[r2SCAN] ScPtPd2 (space group P4/mmm) (remark: without LO-TO splitting): highest Γ-point phonon frequency = 213 cm^-1
[HSE06] LaLu3O6 (space group Pmn2_1): calculated electronic band gap = 3.93 eV
[LDA] Bi2AsS2 (space group C2/m): formation energy per atom = -0.25 eV per atom
[PBEsol] Ca2AuCu (space group Amm2): formation energy per atom = -0.45 eV per atom
[PBEsol] CoAsS (space group Pmn2_1), +2.4% shear strain between [010] and [001] (remark: without LO-TO splitting): highest Γ-point phonon frequency = 408 cm^-1
[N12-SX] β-CoGa: DOS near EF (about ±0.2 eV) = 0.256 states/eV per atom, average band velocity magnitude at EF = 5.519 10⁵ m/s
[PBEsol] ordered CsLaZn0.5Cd0.5Se3 (space group Amm2): minimum optical phonon frequency ω_min at the Γ point (imaginary modes negative) = 26.68 cm^-1, relative permittivity εr (electronic contribution, averaged over directions) = 5.489, long-wavelength refractive index n∞ averaged over polarisation directions = 2.343
[SOGGA] anatase TiO2: volume per atom = 11.3 Å3/atom [lab value: volume = 12.01 Å³/atom (diffraction)]